Simulation summary

When AlB3N4 [No. 156] (-1% biaxial strain in the (11-20) plane) is calculated with r²SCAN+D4, the electron band mass is 0.69 mₑ. When BN [Fmm2] (-3% uniaxial strain along [001], other dimensions held) is calculated with GFN1-xTB (tight binding) (remark: without LO-TO splitting), the highest Γ-point phonon frequency is 1362 cm-1. When unstrained BN (hexagonal layered (h-BN), P63/mmc) is measured, the highest zone-centre phonon is 1365 cm⁻¹ (powder, Raman spectroscopy). We ran PBE on Hf2SnSiO8 [No. 119] (+2% biaxial strain in the (001) plane) and found that its E_strained − E_unstrained is 9.812 meV per atom and its mean biaxial stress (tension positive) is 6.195 GPa. When Al4Te3 [No. 166] is calculated with PBEsol, the calculated band gap is 0.00 eV.